Simulation summary

1. ScAlN2 in P-4m2: PBE ΔH_f -1.40 eV atom⁻¹
2. trigonal SnGaSrH in P3m1, trigonal: PBEsol ΔH_f -0.52 eV atom⁻¹
3. hexagonal BN in P6_3/mmc, hexagonal: rev-vdW-DF2 ΔH_f 0.41 eV atom⁻¹; vs measured: BN (phase not stated): formation enthalpy = -254.4 kJ/mol (298 K)
4. TaNbMo2 in P2/m: MACE-MPA-0 (machine-learned potential) ΔH_f -0.08 eV atom⁻¹
5. SrSn2P2 in P-3m1: PBEsol ΔH_f -0.32 eV atom⁻¹
6. trigonal Be2CaSb2 in P-3m1, trigonal: PBEsol ΔH_f -0.29 eV atom⁻¹
7. trigonal WSi3C4 in P3m1, trigonal: PET-OMAD-S (machine-learned potential) ΔH_f 0.03 eV atom⁻¹
8. AuAg2In in P-6m2: PBEsol ΔH_f 0.02 eV atom⁻¹
9. antiperovskite InSc3C in Pm-3m, cubic: r2SCAN (remark: doubtful: it includes the strain energy of another functional's geometry) ΔH_f -0.86 eV atom⁻¹
10. hexagonal In2Na in P6_3/mmc, hexagonal: PBEsol ΔH_f -0.13 eV atom⁻¹
11. tetragonal In2ScYN4 in P4mm, tetragonal: PET-OMat-S (machine-learned potential) ΔH_f -0.78 eV atom⁻¹
12. cubic LiNa3H4 in Pm-3m, cubic: PBEsol ΔH_f -0.23 eV atom⁻¹
13. scheelite SrWO4 in I41/a: LDA ΔH_f -3.00 eV atom⁻¹; vs measured: formation enthalpy = -2.879 eV/atom (298 K)
14. rhombohedral LaOF: MS2 (remark: doubtful: it includes the strain energy of another functional's geometry) ΔH_f -3.99 eV atom⁻¹; vs measured: formation enthalpy = -1211 kJ/mol (powder, 298 K, oxide melt drop solution calorimetry)
15. orthorhombic TiO2 in Pnma, orthorhombic: r2SCAN ΔH_f -3.30 eV atom⁻¹; vs measured: TiO2 (phase not stated): formation enthalpy = -939.7 kJ/mol (298.15 K)
16. hexagonal ZrNb3N4 in P-6m2, hexagonal: optB88-vdW ΔH_f -1.48 eV atom⁻¹
17. trigonal ZnSiN2 in P3m1, trigonal: PET-OMat-S (machine-learned potential) ΔH_f -0.52 eV atom⁻¹
18. orthorhombic CuI in Cmcm, orthorhombic: r2SCAN ΔH_f -0.03 eV atom⁻¹; vs measured: CuI (marshite, F-43m): formation enthalpy = -67.8 kJ/mol (298 K)
19. trigonal ZnHg2Se3 in P3m1, trigonal: r²SCAN+D3(BJ) (remark: doubtful: it includes the strain energy of another functional's geometry) ΔH_f -0.42 eV atom⁻¹
20. tetragonal ZnCa2P2 in I4/mmm, tetragonal: PBEsol+D3(BJ) ΔH_f -0.82 eV atom⁻¹
21. K2PdF4 in P4/mmm: TPSS (remark: doubtful: it includes the strain energy of another functional's geometry) ΔH_f -2.15 eV atom⁻¹
22. cubic WVSi in F-43m, cubic: LDA ΔH_f 0.57 eV atom⁻¹
23. tetragonal NiRuNbSi2 in I-4m2, tetragonal: LAK (remark: doubtful: it includes the strain energy of another functional's geometry) ΔH_f -0.48 eV atom⁻¹
24. tetragonal ZnCd2Se3 in I-4m2, tetragonal: PBEsol ΔH_f -0.58 eV atom⁻¹
25. TaCo2Ag in P4/mmm: MACE-MPA-0 (machine-learned potential) ΔH_f 0.14 eV atom⁻¹
26. WMo3N4 in P-6m2: MACE-MPA-0 (machine-learned potential) ΔH_f -0.37 eV atom⁻¹
27. VSe in P63/mmc: r2SCAN (remark: not the ground state; doubtful) ΔH_f -0.94 eV atom⁻¹
28. monoclinic B4P3N in Cm, monoclinic: PBE (remark: doubtful: it includes the strain energy of another functional's geometry) ΔH_f -0.26 eV atom⁻¹
29. NbZrTi2N4 in P4/mmm: PBE (remark: doubtful: it includes the strain energy of another functional's geometry) ΔH_f -1.51 eV atom⁻¹
30. rhombohedral SnCuAg in R3m, rhombohedral: r²SCAN+SOC (remark: doubtful: it includes the strain energy of another functional's geometry) ΔH_f 0.24 eV atom⁻¹
31. PbAlGeH in P3m1: PBEsol ΔH_f 0.14 eV atom⁻¹
32. NbTaVC2 in R3m: PBEsol ΔH_f -0.57 eV atom⁻¹